## beta-MgCl2 [P-3m1]
PBE+D3(BJ) results
unit cell dimension a: 3.620 Å
lattice parameter c: 5.849 Å
density ρ: 2.381 g/cm³
average nearest-neighbor distance ⟨d_NN⟩: 2.503 Å
average distance from Mg to its 6 nearest neighbors: 2.503 Å
measured: a = 3.641, c = 5.927 Å (diffraction); MgCl2 (chloromagnesite, R-3m): density = 2.339 g/cm³ (calculated from cell, X-ray)

## PdS6WZr [Cm, monoclinic]
PBE+D3(BJ) results
unit cell dimension a: 11.36 Å
b lattice parameter: 3.260 Å
lattice parameter c: 9.802 Å